First-principles data

IrPtGeSi (space group Pm), Zn substituting for Pt (10-fold site), under -1.5% of biaxial strain in the (001) plane (on the ordered crystal's own axes), 12.5% Zn by DFT-PBE -> lattice constant a 5.458 Å, lattice constant b 3.585 Å, lattice constant c 6.298 Å, mean distance from the doped site to its 10 nearest neighbours 2.690 Å, change in volume per atom -0.133 %
SrMgSe2 (space group P4/mmm) by hybrid DFT (HSE06) (remark: doubtful: it includes the strain energy of another functional's geometry) -> energy of mixing from MgSe and SrSe in the Fm-3m structure 173.1 meV/atom
Ga-I, substitutional Sn (Sn_Ga), 1 out of 32 by PET-OMAD-S (machine-learned potential) -> substitution energy 0.2 eV
GaAl3P2Sb2 (space group P-4m2), C substituting for P, 1 in 8 by DFT-PBE -> lattice constant a 4.076 Å, lattice constant c 11.66 Å, mean distance from the doped site to its 4 nearest neighbours 2.040 Å, change in volume per atom -3.511 %
monoclinic ordered CdTe0.5S0.5 (space group Cm, no. 8) by DFT-PBEsol -> density 5.477 g/cm³, mean distance to the nearest neighbour 2.597 Å, lattice constant a 7.546 Å, lattice constant b 13.03 Å, lattice constant c 7.113 Å, β of the conventional cell 90.01 °
rhombohedral AlBiO3 (space group R-3, no. 148) by SevenNet-0 (machine-learned potential) -> volume 15 Å³ per atom
tetragonal ordered Ba0.5Sr0.5NbO3 (space group P4/mmm, no. 123) by DFT (r2SCAN) -> lattice constant a 4.066 Å, lattice constant c 8.144 Å, density 6.248 g/cm³, mean distance to the nearest neighbour 2.193 Å, mean distance from Sr to its 12 nearest neighbours 2.851 Å
FeBr2, 2D sheet by DFT-PBEsol -> lattice constant a 3.634 Å, height between the outermost atoms 2.997 Å
orthorhombic CrB, (001) slab, 5.8-Å-thick slab by DFT (r2SCAN) (remark: doubtful) -> work function 4.9 eV [measured: CrB (Cmcm): work function = 3.03 eV (298 K)]
rhombohedral ordered Cd0.2Zn0.8S0.8Te0.2 (space group R3m, no. 160) by SevenNet-l3i5 (machine-learned potential) -> bulk modulus 57 GPa
Cs2S3 (space group Cmc21), (100) surface, 11.4 Å film by DFT-PBE -> ionization potential 3.8 eV
WMo (space group C2/m) by DFT (r2SCAN) -> density of states within about 0.4 eV of the Fermi level 0.516 states/eV per atom
Na6ZnSn2 (space group C2/m), (010) surface, 5.4 Å film by PET-OMat-S (machine-learned potential) -> surface energy 0.3 J/m²
trigonal HfSe2 (space group P-3m1, no. 164), Se-site N (N_Se), 12.5% N doping, -0.5% biaxial strain in the (0001) plane by PBE+D3(BJ) -> lattice constant c 5.943 Å, mean distance from the doped site to its 3 nearest neighbours 2.054 Å, change in volume per atom -2.502 %
tetragonal K4Ta2Sb2O11N (space group P4mm, no. 99), middle dopant–dopant configuration by DFT-PBEsol (remark: doubtful) -> interaction energy of the pair (negative for attraction) -0.336 eV
orthorhombic TaWSi4 (space group Cmmm, no. 65), (010) slab, 11.9-Å-thick slab by DFT-PBEsol -> mean distance to the nearest neighbour 2.560 Å, distance between the film's outermost nuclei 10.36 Å, shortest distance between two atoms 2.534 Å
trigonal CuSb2GaTe5 (space group P3m1, no. 156), Te-site Bi (Bi_Te) (site 5 of 5), 1 out of 20 by PBE+D3(BJ) -> substitution energy 0.3 eV
Li3Au (space group Fm-3m) by MACE-MPA-0 (machine-learned potential) -> volume 16 Å³ per atom [measured: volume = 15.64 Å³/atom (diffraction)]
osbornite (TiN), Ti-site Hf (Hf_Ti), 1 out of 16 by DFT-PBE -> density of states within about 0.4 eV of the Fermi level 0.408 states/eV per atom
monoclinic ordered Ga0.6Al0.4As0.2Sb0.8 (space group Cm, no. 8) by SevenNet-0 (machine-learned potential) -> energy of formation -0.2 eV per atom
orthorhombic NaNO2 (space group Imm2, no. 44), (010) slab, 8.1-Å-thick slab by DFT (r2SCAN) -> mean distance to the nearest neighbour 1.537 Å, distance between the film's outermost nuclei 7.468 Å, shortest distance between two atoms 1.243 Å
trigonal ordered Si1.5Ge0.5C (space group P3m1, no. 156), Ge-site Sb (Sb_Ge), 1 out of 4 by DFT (r2SCAN) (remark: doubtful: it includes the strain energy of another functional's geometry) -> substitution energy 1.6 eV
orthorhombic ordered Ga0.2Al0.8P (space group Imm2, no. 44), (100) slab, 7.8-Å-thick slab by PBEsol+D3(BJ) -> electron affinity 4.3 eV
monoclinic ordered InTe0.25Se0.25S0.5 (space group Cm, no. 8), 2D sheet, N = 2 layers by PET-MAD-S 1.6+D3(BJ) (machine-learned potential) -> cleavage energy 0.3 J/m²
hexagonal VSe (space group P6_3/mmc, no. 194), (11-20) slab, 3.6-Å-thick slab by DFT-PBE (remark: not the ground state) -> work function 4.5 eV
rutile MoO2, (100) slab, 4.7-Å-thick slab by optB88-vdW (remark: doubtful: the cells may be in different spin or electronic states, so their differences needn't come from the stated change) -> density of states within about 0.2 eV of the Fermi level 0.752 states/eV per atom, spin polarisation near the Fermi level -17.33 %, largest spin moment on one atom 0.952 μB
trigonal PtPdSi (space group P31m, no. 157), neutral vacant Pd site (Va_Pd), 27-atom supercell, referenced to the pure elements by DFT (r2SCAN) (remark: doubtful: it includes the strain energy of another functional's geometry) -> defect formation energy 1.3 eV
monoclinic ordered HfS0.5Se1.5 (space group C2/m, no. 12) by PET-OMat-S+D3(BJ) (machine-learned potential) -> bulk modulus 39 GPa
HCdOCl (space group P63mc), neutral Cd interstitial, 32-atom cell, from the pure elements by DFT-PBE (remark: doubtful: it includes the strain energy of another functional's geometry) -> defect formation energy 2.7 eV
BiSbI2Br4, 2D sheet by DFT (LDA) (remark: doubtful: it includes the strain energy of another functional's geometry) -> energy of mixing from BiSbI6 and BiSbBr6 as such sheets 2.306 meV/atom
ilmenite CdTiO3 (space group R-3, no. 148), (10-11) slab, 4.3-Å-thick slab by DFT-PBEsol -> calculated smallest direct gap 2.637 eV [measured: CdTiO3 (R-3): band gap = 4.0 eV (film, 151.04 nm, UV-Vis transmission)]
orthorhombic Ni3AgZn4 (space group Cmmm, no. 65), (010) slab, 6.0-Å-thick slab by DFT-PBEsol -> calculated band gap 0.0 eV